DFT results

Within r2SCAN+rVV10, ScSb₃S₆ in No. 123 is found to have a ΔEf of -0.50 eV/atom. BaAu2S2 in I41/amd (light: 405, lifetime: 1, gap: HSE06, bands: semilocal) was studied in HSE06, with r2SCAN's spin-orbit correction, where its calculated bandgap of the PV cell absorber equals 2.48 eV. When it is measured, the optical gap is 2.49 eV (at an unstated temperature). Cr2(OH)3Cl3 in Fdd2 was studied in r2SCAN+U, where its cell volume per atom equals 14.0 Å^3/atom. Within r2SCAN+rVV10, AgZn₃ScSe₅ in No. 156 is found to have a cell volume per atom of 22.1 Å^3/atom. PtIn₃ in No. 71 was studied in DFT-r2SCAN, where its mass per unit volume equals 9.49 g/cm³, its ΔE vs. competing phases equals 28 meV/atom, its E_coh per atom equals 3.64 eV/atom and its total density of states (TDOS) at EF equals 0.32 per eV per atom. PdZrO₃ in No. 2 was studied in DFT-r2SCAN, where its mass per unit volume equals 6.81 g/cm³, its ΔE vs. competing phases equals 61 meV/atom, its E_coh per atom equals 6.08 eV/atom and its total density of states (TDOS) at EF equals 0.06 per eV per atom. Within DFT-r2SCAN, CrNb21O17 in P4/mmm (remark: the magnetic order is undecided) is found to have a magnetic moment of 0.02 μB/atom. Within DFT-r2SCAN, rocksalt LiBr in No. 225 is found to have a magnetic moment of 0.00 μB/atom. Within DFT-r2SCAN, Hf₆Nb₂Mn₁₁ in No. 166 is found to have a mass per unit volume of 10.00 g/cm³, a ΔE vs. competing phases of 33 meV/atom, an E_coh per atom of 4.69 eV/atom and a total density of states (TDOS) at EF of 0.67 per eV per atom. Within r2SCAN+rVV10, SnSe3 in Pnma is found to have a cell volume per atom of 28.4 Å^3/atom. Within DFT-r2SCAN, Sn2Ge in P-3 is found to have a ΔEf of 0.04 eV/atom. Within DFT-PBEsol, ZrSnGe in No. 12 is found to have a calculated energy band gap of 0.00 eV. Within DFT-r2SCAN, MgTi₃O₆ in No. 148 is found to have a shear modulus μ of 92 GPa and an elastic modulus of 238 GPa. BaTi₂Se₅ in No. 139 was studied in DFT-r2SCAN (remark: the magnetic order is undecided), where its magnetic moment equals 0.07 μB/atom. Within r2SCANh, Fe₂VO₅ in No. 15 is found to have a calculated Eg (direct) of 0.56 eV, a mass per unit volume of 4.16 g/cm³ and a ΔE vs. competing phases of 73 meV/atom. Y₂TiSe₅ in No. 62 (no spin) was studied in r2SCAN+rVV10, where its cell volume per atom equals 22.1 Å^3/atom. Within r2SCAN+rVV10, Sn2(PO4)F in P-1 is found to have a ΔEf of -2.10 eV/atom. Within r2SCAN+rVV10, GaNbSbO₅ in No. 14 is found to have a mass per unit volume of 5.88 g/cm³, a ΔE vs. competing phases of 67 meV/atom, an E_coh per atom of 5.57 eV/atom and a total density of states (TDOS) at EF of 0.00 per eV per atom. The (100) surface of L10 NiPt in P4/mmm was studied in DFT-r2SCAN, where its γ_surf equals 2.22 J m-2. Within DFT-r2SCAN, La₂Rh₃C₂ in No. 8 is found to have a ΔEf of -0.42 eV/atom. Within LAK, BaCaSi in No. 62 is found to have a cell volume per atom of 33.3 Å^3/atom. Within r2SCANh, BaIn₂Te₄ in No. 66 is found to have a magnetic moment of 0.00 μB/atom. Mn₂IrAl in No. 62 was studied in DFT-r2SCAN, where its cell volume per atom equals 14.0 Å^3/atom. Within DFT-r2SCAN, NaFe₂O₅ in No. 63 is found to have a largest atom-resolved magnetic moment of 2.15 μB, a magnetisation μ0M of 0.00 T and an energy advantage of parallel spin alignment over the best alternative arrangement of -56 meV per magnetic atom. AlTiN in No. 160 was studied in DFT-r2SCAN, where its mass per unit volume equals 3.95 g/cm³, its ΔE vs. competing phases equals 149 meV/atom, its E_coh per atom equals 5.61 eV/atom and its total density of states (TDOS) at EF equals 0.37 per eV per atom. Within DFT-r2SCAN, TaNb₇Mn₁₆Sn₈ in No. 107 is found to have a largest atom-resolved magnetic moment of 3.56 μB, a magnetisation μ0M of 0.95 T, a spin polarization ratio at the Fermi energy (absolute value) of 6 % and an energy advantage of parallel spin alignment over the best alternative arrangement of 117 meV per magnetic atom. GaAlB₂O₆ in No. 15 was studied in DD-RSH-CAM with spin-orbit coupling, where its offset of the lowest direct gap above the band gap calculated with DD-RSH-CAM equals 0.23 eV. CrRh₃O₆ in No. 61 was studied in r2SCAN+U, where its cell volume per atom equals 10.1 Å^3/atom. ScMo2N3 in P31 was studied in DFT-r2SCAN, where its calculated Eg (direct) equals 1.00 eV. PaAs in No. 225 was studied in r2SCAN+rVV10, where its magnetic moment equals 0.00 μB/atom. Within DFT-r2SCAN, ZrTa₂Ge₃ in No. 62 is found to have a mass per unit volume of 10.79 g/cm³, a ΔE vs. competing phases of 262 meV/atom, an E_coh per atom of 5.84 eV/atom and a total density of states (TDOS) at EF of 0.36 per eV per atom. AgZrNS in No. 31 was studied in DFT-r2SCAN, where its mass per unit volume equals 5.80 g/cm³, its ΔE vs. competing phases equals 45 meV/atom and its E_coh per atom equals 5.32 eV/atom.